Calculations on CdSn$_{3}$Te$_{4}$ (space group Pm$\bar{3}$m, No. 221) with DFT (PBE) yield a volume per atom of 31.8 Å³ per atom.
Calculations on ordered LaCl$_{1.5}$I$_{1.5}$ (space group Amm2, No. 38) (+1.5% uniaxial strain along [100]) with optB88-vdW yield a volume per atom of 32.9 Å³ per atom.
Calculations on CdMnS$_{2}$ (space group P3m1, No. 156) with DFT (PBEsol) (remark: not the ground state) yield a volume per atom of 22.9 Å³ per atom.
Calculations on Zr$_{5}$Al$_{2}$C$_{3}$ (space group R$\bar{3}$m, No. 166) with SCAN yield a volume per atom of 16.5 Å³ per atom.
With DFT (PBEsol), we obtain for BiIn$_{2}$GaO$_{6}$ (space group R3, No. 146) a volume per atom of 12.6 Å³ per atom.
With DFT-LDA, we obtain for TiNbO$_{4}$ (space group I4$_{1}$/a, No. 88) a volume per atom of 9.9 Å³ per atom.
With DFT (PBEsol), we obtain for SnZnSe$_{2}$ (space group R$\bar{3}$m, No. 166) a volume per atom of 22.2 Å³ per atom.
Calculations on Pb$_{3}$CdSSe$_{3}$ (space group R3m, No. 160) (+1% biaxial strain in the (0001) plane) with DFT (PBEsol) yield a volume per atom of 26.3 Å³ per atom.
Calculations on Zn$_{3}$SSe$_{2}$ (space group I$\bar{4}$m2, No. 119) (-2% uniaxial strain along [001]) with DFT (PBEsol) yield a volume per atom of 21.2 Å³ per atom.
With rev-vdW-DF2, we obtain for ordered In$_{0.5}$Ga$_{0.5}$S (space group I4/mcm, No. 140) (started as P4/ncc) a volume per atom of 23.1 Å³ per atom.
Calculations on KScHg2F8 (space group Cm) with PET-MAD-S 1.6 (machine-learned potential) yield a volume per atom of 20.5 Å³ per atom.
Calculations on alpha-Sn (space group Fd-3m) with revPBE yield a volume per atom of 37.4 Å³ per atom. Measurements on Sn (Fd-3m) find a volume of 34.19 Å³/atom (diffraction).
With rev-vdW-DF2, we obtain for titanium (space group Fm$\bar{3}$m, No. 225) a volume per atom of 16.9 Å³ per atom. Experiment gives Ti (P63/mmc) a volume of 17.66 Å³/atom (diffraction).
With PBE+D3(BJ), we obtain for In$_{2}$GaNAs$_{2}$ (space group P3m1, No. 156) a volume per atom of 22.5 Å³ per atom.
With GFN1-xTB (tight binding), we obtain for Pb$_{4}$HgSeTe$_{4}$ (space group R3m, No. 160) a volume per atom of 28.7 Å³ per atom.
Calculations on ordered ZnSi$_{0.5}$Ge$_{0.5}$Sb$_{2}$ (space group Pc, No. 7) with DFT-LDA yield a volume per atom of 26.8 Å³ per atom.
With TPSS, we obtain for Zr4CN3 (space group Pm-3m) a volume per atom of 12.3 Å³ per atom.
Calculations on ordered W$_{0.75}$Mo$_{0.25}$S$_{0.75}$Se$_{1.25}$ (space group P3m1, No. 156) (-1.2% biaxial strain in the (0001) plane) with PBE+D3(BJ) yield a volume per atom of 18.5 Å³ per atom.
With PET-OMAD-S (machine-learned potential), we obtain for ordered Ta$_{0.5}$Nb$_{0.5}$C (space group R$\bar{3}$m, No. 166) (-0.75% uniaxial strain along [1-100]) a volume per atom of 11.0 Å³ per atom.
With DFT (PBE), we obtain for ZrCrS2 (space group Pmm2) (remark: not the ground state) a volume per atom of 16.1 Å³ per atom.
Calculations on SrCuNiAs$_{2}$ (space group I$\bar{4}$m2, No. 119) (+3% uniaxial strain along [100]) with r2SCAN meta-GGA yield a volume per atom of 18.3 Å³ per atom.
Calculations on YNbPtZn (space group Pm) (-0.5% biaxial strain in the (001) plane) with DFT (PBE) yield a volume per atom of 19.5 Å³ per atom.
With PET-OMat-S (machine-learned potential), we obtain for V$_{2}$Se$_{5}$ (space group I4/mmm, No. 139) a volume per atom of 35.4 Å³ per atom.
With PET-OMat-S (machine-learned potential), we obtain for Hf$_{2}$TiC$_{3}$ (space group I4/mmm, No. 139) a volume per atom of 11.8 Å³ per atom.